formula	symmetry	system	experiment	method	remark	result
In2Ga2PSb3	R-3m, rhombohedral	-	-	r²SCAN	doubtful	density of states within about 0.2 eV of the Fermi level 0.493 states/eV per atom
K3RhClF5	Cm	-	-	r²SCAN	-	volume 21 Å³/atom
Mg3ZnSe3Te	Pm	-	-	GGA-PBEsol	-	computed band gap 1.9 eV
Zr4Pd5In	P4/mmm, tetragonal	+2% strain along the [110] axis, no transverse cell relaxation	-	vdW-DF2	-	density of states within about 0.2 eV of the Fermi level 1.029 states/eV per atom
TiSiC2	P63mc	-	-	GGA-PBEsol	-	bulk modulus 186 GPa
Cu2MnSiSe4	Pmn21, orthorhombic	-	-	GGA-PBEsol	-	formation energy -0.3 eV/atom
SrMgPt4Sn2	R-3m, rhombohedral	+0.5% [0001] uniaxial strain	-	r²SCAN	-	volume 20 Å³/atom
C2H6Cd	P21/c, monoclinic	at a pressure of 1 GPa	-	M08-SO	-	computed band gap 6.8 eV
La3Li2Sn2	Immm, orthorhombic	-	-	r²SCAN	-	density of states within about 0.2 eV of the Fermi level 0.898 states/eV per atom
CrO3	Pm-3m	-	CrO3 (phase not stated): optical gap 2.0 eV (crystalline phase)	GGA-PBEsol	not the ground state	computed band gap 0.0 eV
rutile MgF2	-	biaxially strained by -2% in the (001) plane	unstrained MgF2 (rutile, P42/mnm): highest zone-centre phonon 511.2 cm⁻¹ (single crystal, 300 K, Raman spectroscopy)	GGA-PBEsol	without LO-TO splitting	highest zone-center phonon 534 cm-1
Pt3Te2	R32	-	-	PET-OMat-S (machine-learned potential)	-	volume 22 Å³/atom